Simulation summary

MgScPdIn (F-43m) was studied in HSE06, where its atomic volume equals 19.3 A^3/atom.
In the lab, CsVI3 (P63/mmc) shows a volume of 38.72 Å³/atom (diffraction). CsVI3 (P63/mmc) was studied in r²SCAN (remark: not the ground state), where its atomic volume equals 40.6 A^3/atom.
V6RhNi (Pm-3) was studied in r2SCAN+SOC, where its atomic volume equals 12.9 A^3/atom.
Pd2Sn2SeS5 (Cm) was studied in rVV10, where its atomic volume equals 24.6 A^3/atom.
Mg3Mn2HgS6 (P3m1) was studied in PBEsol (remark: not the ground state), where its atomic volume equals 22.5 A^3/atom.
GeCdSn2SbAs3 (Cm) was studied in r²SCAN, where its atomic volume equals 29.5 A^3/atom.
ZrRh2Cu (P4/mmm) was studied in LDA, where its atomic volume equals 14.2 A^3/atom.
Within HSEsol, CrHfAs2 (P-3m1) is found to have an atomic volume of 18.0 A^3/atom.
Within HSE06, YScAg4 (C2/m) ((010) plane strained biaxially by +1.5%) is found to have an atomic volume of 20.5 A^3/atom.
MoPt (Pmma) was studied in N12, where its atomic volume equals 15.0 A^3/atom.
Within r²SCAN, Ba4H4At3I (I4mm) is found to have an atomic volume of 30.6 A^3/atom.
SrScSn (P4/nmm) was studied in vdW-DF-cx, where its atomic volume equals 30.7 A^3/atom.